AlN, (11-20) film, about 11 Å thick; PBE; unit-cell edge length a: 5.028 Å; b: 5.432 Å; average nearest-neighbor distance: 1.863 Å; height difference Δz between the highest and lowest atoms: 9.367 Å
trigonal TaGeSi(0001) surface [P3_212, trigonal], 11.1 Å thick film; PBEsol; electron work function: 4.32 eV
trigonal Zn3SiSe [P3m1, trigonal], nanosheet, number of layers: 3; r2SCAN+rVV10 (remark: doubtful); electron work function: 4.76 eV
orthorhombic LaSbO4 [Pbcn, orthorhombic], Sb-site Ta (Ta_Sb), on 1 of 8 sublattice sites; PBEsol; substitution energy: -5.19 eV
trigonal AlIr [P3m1, trigonal], (0001) biaxial strain, ε_∥ = -3%; TPSS; density of states within about 0.4 eV of the Fermi energy: 0.535 states/eV per atom
tetragonal InSc2YN4 [I-4m2, tetragonal], Y-site Ca (Ca_Y), on 1 of 4 sublattice sites; PBE (remark: doubtful: it includes the strain energy of another functional's geometry); substitution energy: 2.49 eV
hexagonal Al2CuSiN4 [P-6m2, hexagonal]; PBEsol; unit-cell edge length a: 3.165 Å; c: 9.117 Å
Sn5Ge3Si2 [Cm], Sb substituting for Sn (next to 4 Sn), 1 in 15; LDA; substitution energy: 0.38 eV
TaRe [Cmmm], Sc substituting for Ta, 1 in 16; LDA; substitution energy: 0.21 eV
PtPdSi [I-4m2], (100) surface, 6.1 Å film; PW91; electron work function: 4.87 eV
body-centered cubic Mo; PBEsol; V/N: 15.4 Å³/atom [measured: volume 15.57 Å³/atom (diffraction)]
AlGaTeSe [P3m1]; B3PW91; calculated E_gap: 1.76 eV